Simulation summary

PBEsol run on Sr2VO3 [P-3m1] (remark: not the ground state) finished: energy of formation = -2.32 eV per atom
HISS run on MnCu4ZnInGa [P4mm], 2/2 superlattice finished: theoretical band gap = 0.00 eV
HSE12 run on CaLaGa4 [F-43m] finished: density of states within about 0.4 eV of the Fermi level = 0.435 states/eV per atom
SCAN run on Nb3Te [Pm-3n] (remark: doubtful: it includes the strain energy of another functional's geometry) finished: energy of formation = -0.26 eV per atom
r²SCAN run on TiPtIn [P6_3/mmc] finished: volume = 17.4 Å³ per atom
SevenNet-l3i5 (machine-learned potential) run on ordered Sn0.5Ge0.5O2 [I-4m2] finished: energy of formation = -1.51 eV per atom
PBEsol run on AgInSeS [R3m], 1 + 1 superlattice finished: highest zone-centre vibration of the computed cell = 222.0 cm⁻¹
PBEsol run on hcp Au [P63/mmc] finished: volume = 17.0 Å³ per atom [measured: volume 17.77 Å³/atom (diffraction)]